First-principles data

Task: estimate the HSE12+SOC result for WInAlO6 (P312).
Answer: calculated energy gap 4.11 eV

Q: What does WC give for TiMoSi$_{3}$C$_{5}$ (P3m1) (-1% equibiaxial strain in (0001))?
A: The DOS within ~0.2 eV of E$_{F}$ is 0.302 states/eV per atom.

Task: estimate the rMS-RPBEl result for γ-Ge$_{3}$N$_{4}$ (Fd-3m) (uniaxial strain ∥ [001]: -2%).
Answer: E$_{strain}$ 2.410 meV/atom and uniaxial normal stress (compression negative) -5.271 GPa

Task: estimate the HSE06 result for Zn2OSe (I-42d).
Answer: calculated energy gap 1.76 eV

Task: estimate the rigid-ion Morse (force field) result for spinel Mg$_{2}$SiO$_{4}$ (uniaxial strain ∥ [111]: -3%).
Answer: average volume per atom 9.5 A^3/atom
When unstrained Mg2SiO4 (Fd-3m) is measured, the volume is 9.36 Å³/atom (diffraction).

Q: What does PET-MAD-S 1.6 (machine-learned potential) give for NbZrTa2Ge2 (I4mm)?
A: The average volume per atom is 17.8 A^3/atom.

Task: estimate the r2SCAN result for Cu2CdSnSeSTe2 (Cm).
Answer: average volume per atom 26.4 A^3/atom

Task: estimate the r2SCAN+D3(BJ) result for SrCa$_{2}$SSe$_{2}$ (Immm) (remark: doubtful).
Answer: average electron effective mass 0.41 m_e

Task: estimate the vdW-DF-cx result for VIr2Zn (P4/mmm) (remark: doubtful: it includes the strain energy of another functional's geometry).
Answer: formation energy from the elements -0.47 eV per atom

Q: What does r2SCAN+D3(BJ) give for rock-salt NbC (Fm-3m)?
A: The calculated energy gap is 0.00 eV.
In the lab, it shows a band gap of 0 eV (a metal, no gap).

Task: estimate the r2SCAN+rVV10 result for L10 FePt (P4/mmm) (uniaxial strain ∥ [100]: +2%).
Answer: magnetic moment 1.79 Bohr magnetons per atom
Experimentally, unstrained FePt (P4/mmm) has a net moment of 1.7 μB/atom.

Task: estimate the PET-OMat-S (machine-learned potential) result for Ag3Al2GaSe6 (P31m).
Answer: highest zone-center phonon frequency of the computed cell 312.0 cm⁻¹ and mixing enthalpy with respect to P3m1 AgAlSe$_{2}$ and P3m1 AgGaSe$_{2}$ 1.003 meV/atom

Q: What does PBEsol give for Ti$_{2}$RhPt (P4/mmm)?
A: The average volume per atom is 14.7 A^3/atom.

Task: estimate the SG4 result for K$_{3}$H$_{2}$F (Immm) (at 4.5 gigapascals).
Answer: calculated minimum vertical band gap 4.011 eV

Q: What does M06-SX give for ordered LiCd$_{0.5}$Zn$_{0.5}$P (R3m)?
A: The calculated energy gap is 1.82 eV.

Task: estimate the PBEsol result for Mg$_{2}$ZnY$_{2}$Mn (I4mm).
Answer: ρ 4.439 g/cm^3, nearest-neighbor distance averaged over all atoms 2.944 Å, length of lattice vector a 4.882 Å, lattice parameter c 21.77 Å, mean bond length at the Mg site for 12-fold coordination 3.157 Å and mean bond length at the Zn site for 12-fold coordination 3.142 Å

Task: estimate the PET-OMat-S (machine-learned potential) result for Ti$_{6}$LiZn$_{2}$Sn$_{3}$ (C2/m).
Answer: B$_{0}$ 100 GPa

Q: What does PET-OMat-S (machine-learned potential) give for ZrNbC (P-62m)?
A: The formation energy from the elements is -0.09 eV per atom.

Q: What does HSE06 give for NiAs-type BeSe?
A: The average volume per atom is 14.6 A^3/atom.

Task: estimate the HSE06 result for ordered Ga$_{0.6}$Al$_{0.4}$P$_{0.8}$As$_{0.2}$ (R3m).
Answer: average electron effective mass 0.34 m_e

Task: estimate the PET-OMat-S (machine-learned potential) result for ScTe (P6$_{3}$/mmc).
Answer: lowest zone-centre optic mode frequency (negative when imaginary) 72.01 cm⁻¹

Q: What does MACE-MPA-0 (machine-learned potential) give for AuFeI$_{4}$ (I-4) (remark: not the ground state; without LO-TO splitting)?
A: The highest optical phonon frequency at Γ is 195 cm⁻¹.

Task: estimate the PBEsol result for ordered PdNi$_{2}$Zn$_{0.5}$Cd$_{2.5}$ (I4/mmm) (at 6 gigapascals).
Answer: lowest zone-centre optic mode frequency (negative when imaginary) 83.01 cm⁻¹

Q: What does r2SCAN+D3(BJ) give for Se$_{2}$S (C2) (+0.5% equibiaxial strain in (010)) (remark: doubtful: it relaxed to a cell whose proportions differ from the given one's by over 8%)?
A: The calculated energy gap is 1.46 eV.

Task: estimate the rev-vdW-DF2 result for ordered Cs$_{0.5}$Rb$_{1.5}$KAs (P3m1) (uniaxial strain ∥ [0001]: +1%).
Answer: DOS within ~0.2 eV of E$_{F}$ 0.684 states/eV per atom

Task: estimate the PET-OMAD-S (machine-learned potential) result for In$_{3}$PAsSb (P3m1).
Answer: second-order elastic constant C$_{44}$ 19.95 GPa, Poisson's ratio (Voigt–Reuss–Hill average) 0.310, estimated Vickers hardness (empirical correlation) 3.383 GPa, polycrystalline longitudinal elastic wave velocity v$_{l}$ 3.881 km s⁻¹, transverse sound velocity v$_{t}$ of the polycrystalline aggregate 2.035 km s⁻¹ and Debye characteristic temperature from elastic data 219.9 K

Q: What does LDA give for TlHSe (P-1) (remark: doubtful: it relaxed to a cell whose proportions differ from the given one's by over 8%)?
A: The average electron effective mass is 0.21 m_e.

Q: What does r2SCAN+rVV10 give for NiCo5 (P2/m)?
A: The formation energy from the elements is -0.01 eV per atom.

Task: estimate the vdW-DF3-opt2 result for GaAl6Sb7 (R3m).
Answer: average volume per atom 29.6 A^3/atom

Q: What does TASK give for RbCsMgBrCl3 (I4mm) (remark: doubtful)?
A: The hole effective mass (harmonic mean over directions) is 4.013 m_e.

Q: What does r2SCAN give for Ba2SnSbO6 (Fm-3m)?
A: The formation energy from the elements is -2.37 eV per atom.

Q: What does PBEsol give for LuBrI$_{2}$ (P2$_{1}$/m) (remark: without LO-TO splitting)?
A: The highest optical phonon frequency at Γ is 162 cm⁻¹.